Computed values

PBE+D3 run on cubic perovskite caesium cadmium fluoride, +3.6% strain applied along the [001] axis finished: E(ε) − E(0) = 5.406 meV atom⁻¹, uniaxial stress (tension positive) = 2.526 GPa
MEAM (force field) run on MnFe2Ni3 intermetallic in Pmma, -0.75% strain applied along the [001] axis finished: cell volume per atom = 11.5 Å3/atom
DFT-PBEsol run on ZrHfN2F2 in P-4m2, uniaxial strain ∥ [110]: +3%, transverse dimensions constant finished: mean nearest-neighbour distance = 2.235 Å, smallest first-neighbour distance of nitrogen = 2.242 Å, maximum first-shell N–neighbour separation r_max = 2.244 Å
RPBE run on HfSTe, isolated sheet (remark: doubtful) finished: E_vac − E_VBM = 4.57 eV
DFT-PBE run on gallium(III) antimonide finished: theoretical Vickers hardness (Hv, empirical model) = 4.316 GPa, longitudinal sound velocity vl (polycrystalline) = 3.972 km/s, transverse elastic wave velocity in the polycrystal = 2.317 km/s, θD from elastic constants = 246.6 K; vs experiment: hardness 4.41 GPa (zincblende), longitudinal speed of sound 4.26 km/s (298 K), transverse speed of sound 2.52 km/s, Debye temperature 266 K (referred to 0 K)
DFT-PBE run on Zr4C3N in R-3m finished: cell volume per atom = 12.8 Å3/atom
DFT-PBEsol run on WC-type tantalum(IV) carbide in P-6m2 finished: ρ_calc = 14.13 g cm⁻³, mean nearest-neighbour distance = 2.257 Å, a-axis lattice constant = 3.026 Å, c = 2.859 Å, shortest Ta nearest-neighbor distance = 2.257 Å; vs experiment: TaC (Fm-3m): density 14.48 g/cm³ (theoretical (fully dense))
MACE-MPA-0 (machine-learned potential) run on germanium(IV) oxide in Pccn finished: cell volume per atom = 16.6 Å3/atom; vs experiment: GeO2 (P42/mnm): volume 9.22 Å³/atom (diffraction)
DFT (LDA) run on ZrNbS2Te2, isolated sheet, both in-plane lattice constants changed by +2.4% finished: DOS within ~0.2 eV of EF = 0.632 states/eV per atom
GW (G₀W₀@PBEsol) run on scandium gallium aluminum oxide (Sc2GaAlO6) in P-6m2 finished: calculated bandgap = 5.16 eV
MACE-MPA-0 (machine-learned potential) run on AuAsZr2O6 in P4/mmm (remark: without LO-TO splitting) finished: highest-frequency Γ mode without LO–TO splitting = 698 1/cm
B3LYP run on 2H-stannic sulfide in P-3m1 finished: calculated Eg^dir = 2.917 eV; vs experiment: smallest direct gap 2.88 eV (optical measurement)